Simulation summary

We ran evGW0 on tetragonal Hf3GeO8 (No. 121) and found that its theoretical electronic band gap is 7.16 eV.

We ran HSEsol on cubic Hg27S26Cl (No. 216) and found that its theoretical electronic band gap is 0.00 eV.

When tetragonal Sn8Cd3Be4MoP16 (No. 82) is calculated with r²SCAN, the theoretical electronic band gap is 0.00 eV.

We ran G0W0 with spin-orbit coupling on CsBiSiS4 (P21/c) and found that its theoretical electronic band gap is 3.20 eV.

We ran r2SCAN+rVV10 on BiCd2O2(AsO4) (Cmc21) and found that its theoretical electronic band gap is 2.45 eV.

When triclinic In2O5P (No. 2) is calculated with HSE, the theoretical electronic band gap is 3.35 eV.

When rhombohedral AuRe8Ce8Ca7H48 (No. 160) is calculated with HSE, the theoretical electronic band gap is 0.44 eV.

When orthorhombic Al2AuTm (No. 63) is calculated with r²SCAN (remark: 4f levels left out), the theoretical electronic band gap is 0.00 eV.

When rhombohedral ScBiS3 (No. 161) is calculated with HSE06 with spin-orbit coupling, the theoretical electronic band gap is 1.61 eV.

We ran HSE on Cr15Ta16O84(SO4) (R3m) and found that its theoretical electronic band gap is 3.15 eV.

We ran HSE on triclinic Fe2(C2H10N2)(SO4)2F2·2H2O (No. 2) and found that its theoretical electronic band gap is 4.38 eV.

We ran HSEsol on tetragonal Zn12Mg3CaTe16 (No. 119) and found that its theoretical electronic band gap is 2.31 eV.

When Li2ZnSnS4 (Pc) is measured, the band gap is 2.87 eV (powder, diffuse reflectance). When Li2ZnSnS4 (Pc) is calculated with HSE, the theoretical electronic band gap is 3.42 eV.

When Hf15CdGe16 (Cm) is calculated with r²SCAN, the theoretical electronic band gap is 0.00 eV.

When triclinic BiAl7Si16O48 (No. 1) is calculated with r2SCAN+rVV10, the theoretical electronic band gap is 2.28 eV.

We ran HSE on CsDy2Ag3Te5 (Cmcm) (remark: 4f levels left out) and found that its theoretical electronic band gap is 1.63 eV.